Computed values

Mn5Si3B (P63/mcm) by r2SCAN → average volume per atom 11.4 Å³ per atom
BiAl2Sb (Pna21) by r2SCAN+rVV10 → average volume per atom 30.4 Å³ per atom
RuCa2O5 (P-1) by r2SCAN → average volume per atom 13.0 Å³ per atom
In2Sc2N3 (P-4m2) by r2SCAN → average volume per atom 14.6 Å³ per atom
TiGd3O6 (R-3) by r2SCAN+U → average volume per atom 14.4 Å³ per atom
La3O4F (R-3m) by r2SCAN → average volume per atom 16.2 Å³ per atom
Sc2BaO4 (Fd-3m) by r2SCAN → average volume per atom 15.0 Å³ per atom [lab value: Sc2BaO4 (C2/c): volume = 14.05 Å³/atom (diffraction)]
BiZnNa (P4/nmm) by r2SCAN → average volume per atom 25.8 Å³ per atom
Ba2GeSiP4 (Pbca) by r2SCAN → average volume per atom 25.4 Å³ per atom
MgZn2Be2Te5 (Pc) by r2SCAN+rVV10 → average volume per atom 26.6 Å³ per atom
Ru3As2 (P-1) by r2SCAN+rVV10 → average volume per atom 15.6 Å³ per atom
Au2Si3Bi (C2/m) by r2SCAN → average volume per atom 21.4 Å³ per atom